First-principles data

Compound & Symmetry & System & experiment & Method & Remark & Result \\
\hline
Al$_2$AsP & P3m1 & -1.2% biaxial strain in the (0001) plane & - & PBEsol & without LO-TO splitting & highest Γ-point phonon frequency 423 1/cm \\
B2 YRh & Pm-3m & - & volume = 19.77 Å³/atom (diffraction) & r2SCAN & - & average volume per atom 20.0 Å3/atom \\
AlMgScY & F$\bar{4}$3m & - & - & LDA & - & DOS within ~0.2 eV of E$_F$ 0.625 states/eV per atom; average electron speed at the Fermi level 3.110 10⁵ m/s; arithmetic mean of the Voigt and Reuss shear moduli 41.30 GPa; modulus of elasticity (Hill average) 102.6 GPa; elastic stiffness constant C$_{11}$ 90.76 GPa; elastic stiffness constant C$_{12}$ 54.27 GPa \\
Cr$_2$SSe$_3$ & Cm & - & - & TASK & doubtful: the cells may be in different spin or electronic states, so their differences needn't come from the stated change & computed band gap E$_g$ 0.00 eV \\
palmierite-type Ba$_3$Nb$_2$O$_8$ & - & -1.6% biaxial strain in the (0001) plane & - & PBEsol & - & lowest ω$_{opt}$(Γ) (< 0 if imaginary) -52.29 1/cm; relative permittivity ε$_r$ (electronic contribution, averaged over directions) 3.943; isotropically averaged refractive index n(λ → ∞) 1.986; birefringence (n$_e$ − n$_o$) 0.032 \\
GeS$_2$ (germanium disulphide) & I$\bar{4}$2d & - & GeS2 (amorphous): optical gap = 3.07 eV (298 K, Tauc gap) & HSE06 & - & computed band gap E$_g$ 3.73 eV \\
Ti2N2O & I4/mmm & - & - & PBEsol & - & bulk modulus B$_0$ 180 GPa \\
Cd$_2$CsP$_2$Rb & P4mm & -0.8% biaxial strain in the (001) plane & - & PBEsol0+SOC & - & computed smallest direct gap 1.913 eV; energy difference ΔE with respect to the unstrained lattice 0.753 meV/atom; average in-plane stress (tensile positive) -0.565 GPa \\